Computed values

With GGA-PBEsol, we obtain for orthorhombic iron distannide (Fmmm) (uniaxial strain ∥ [001]: -2%) a computed band gap E_g of 0.0 eV.
With PET-OMat-S (machine-learned potential), we obtain for monoclinic TiVO4 (C2/c) a cell volume per atom of 11 Å³/atom.
With LDA, we obtain for GeSiC2 (P3m1) (-1% biaxial strain in the (0001) plane) a computed direct gap E_g,dir of 3.085 eV.
With r2SCAN+rVV10, we obtain for BaAl2PbO6 (P4/mmm) a cell volume per atom of 11 Å³/atom.
Calculations on InGaSe2 (P3m1) with PBE+D3(BJ) yield a cell volume per atom of 27 Å³/atom.
With r²SCAN, we obtain for hexagonal Zr6AlSiC4 (P-6m2) (at the lattice parameters of Ti6AlSiC4) a near-Fermi-level density of states (DOS, window half-width ≈ 0.4 eV) of 0.299 states/eV per atom.
With revPBE+D3(BJ), we obtain for rhombohedral ordered AlP0.5Sb0.5 (R3m) a computed band gap E_g of 0.5 eV.
Calculations on orthorhombic PtFe5 (Cmmm) with MACE-MPA-0 (machine-learned potential) yield an E_form of 0.0 eV atom⁻¹.
With GGA-PBEsol, we obtain for orthorhombic CoAuAg2 (Pmm2) (ferromagnetic configuration) a cell volume per atom of 15 Å³/atom.
With PBE+U, we obtain for HgCoV3O10 (C2/m) a cell parameter a of 21.89 Å, a b of 3.661 Å, a unit-cell edge length c of 12.17 Å and a ∠(a, c) of the conventional cell of 100.9 deg.
With GGA-PBEsol, we obtain for trigonal MgHgZnS3 (P3m1) (biaxially strained by -0.8% in the (0001) plane) (remark: doubtful) a direction-averaged optical dielectric constant of 6.487 and a directionally averaged long-wavelength refractive index of 2.547.
Calculations on NaTlIn2C2 (P-6m2) with PET-MAD-S 1.6 (machine-learned potential) yield a lowest zone-centre optic mode frequency (negative when imaginary) of 31.10 cm-1.
With GGA-PBE, we obtain for tetragonal TiTaCo6 (P4/mmm) (uniaxial strain ∥ [100]: +3.6%) a near-Fermi-level density of states (DOS, window half-width ≈ 0.2 eV) of 1.048 states/eV per atom.
Calculations on orthorhombic ordered NiGe0.5Si0.5 (Pmn21) (uniaxial strain ∥ [001]: -0.75%) with GGA-PBEsol yield a d_max from Ni to its first coordination shell of 2.827 Å and an avg. transverse strain ε_T of 0.246 %.
Calculations on hexagonal Ti6GaAs (P-6m2) (biaxially strained by -2% in the (0001) plane) with SevenNet-l3i5 (machine-learned potential) yield a cell volume per atom of 16 Å³/atom.
With r²SCAN, we obtain for trigonal copper cadmium tin sulfide (P-3m1) (5 GPa) (remark: doubtful) a DOS at the Fermi level of 0.540 states/eV per atom.
Calculations on 1T-rhodium ditelluride with rVV10 yield a cell volume per atom of 26 Å³/atom. Experimentally, RhTe2 (Pa-3) has a volume of 22.27 Å³/atom (diffraction).
With HSE, we obtain for rhombohedral ordered RuGe0.75Si0.25 (R3) (+2% biaxial strain in (11-20), no Poisson relaxation) (remark: doubtful: the step to a band edge, which was taken from another method's bands, may not hold here) a computed direct gap E_g,dir of 0.698 eV.
With MACE-MPA-0 (machine-learned potential), we obtain for FeB-type titanium monosilicide (Pnma) (uniaxial strain ∥ [010]: -1.5%) a strain-induced change in total energy of 1.877 meV per atom and a longitudinal stress in uniaxial tension (+) or compression (−) of -2.654 GPa.
Calculations on trigonal ordered CdSe0.5Te0.5 (P3m1) (biaxially strained by +1.6% in the (0001) plane) with GGA-PBE (remark: doubtful: the gap is so narrow that the bands may be inverted) yield a conduction-band effective mass of 0.04 m_e.
With GGA-PBE, we obtain for NaSrIn3P4 (P-43m) (+3% biaxial strain in the (001) plane) a strain-induced change in total energy of 10.04 meV per atom and a ⟨σ_∥⟩ (tension positive) of 1.864 GPa.
Calculations on tetragonal Pb2WMoO8 (I-4) (biaxially strained by +3% in the (100) plane) with HSE06@PBE (remark: doubtful: the step to a band edge, which was taken from another method's bands, may not hold here) yield a computed band gap E_g of 4.4 eV.
Calculations on monoclinic Ge2BiSb3Te8 (Cm) (uniaxial strain ∥ [100]: -2.4%) with MACE-MPA-0 (machine-learned potential) yield a strain-induced change in total energy of 2.130 meV per atom and a longitudinal stress in uniaxial tension (+) or compression (−) of -0.839 GPa.
Calculations on tetragonal CsRbBa2I6 (P4/mmm) (2 GPa) with HSE06@PBE yield a computed band gap E_g of 4.4 eV.
Calculations on monoclinic NiAl5 (C2/m) with LDA yield a near-Fermi-level density of states (DOS, window half-width ≈ 0.2 eV) of 0.383 states/eV per atom.
Calculations on orthorhombic VIrSi2 (Pmc21) (biaxially strained by -2% in the (001) plane) with r²SCAN yield a cell volume per atom of 13 Å³/atom.
Calculations on 4H-zinc sulfide (biaxially strained by -1.6% in the (0001) plane) with PET-MAD-S 1.6 (machine-learned potential) yield a strain-induced change in total energy of 4.896 meV per atom and a ⟨σ_∥⟩ (tension positive) of -2.552 GPa.
With MS2, we obtain for monoclinic SnGe2SiO8 (C2/m) a conduction-band effective mass of 0.25 m_e.
With MACE-MPA-0 (machine-learned potential), we obtain for Ni2TlAl (P4/mmm) an elastic constant C44 of 69.23 GPa, a Poisson's ratio ν_H in the Hill approximation of 0.355, a polycrystalline longitudinal sound velocity of 4.261 km s⁻¹, a polycrystalline transverse sound velocity of 2.018 km s⁻¹ and an elastic-constant Debye temperature T_D of 277.2 K.
With MACE-MPA-0 (machine-learned potential), we obtain for gamma-titanium monohydride (P42/mmc) (+2.4% biaxial strain in (001), no Poisson relaxation) a lowest zone-centre optic mode frequency (negative when imaginary) of 155.3 cm-1.
Calculations on monoclinic Hf2ZrTiN4 (P2/m) (biaxially strained by -1% in the (100) plane) with GGA-PBEsol yield a d_max from Zr to its first coordination shell of 2.241 Å and a strain perpendicular to the (100) plane of 0.834 %.
With GGA-PBE, we obtain for Hf3Al3C5 (P63/mmc) (remark: doubtful: it includes the strain energy of another functional's geometry) an E_form of -0.6 eV atom⁻¹.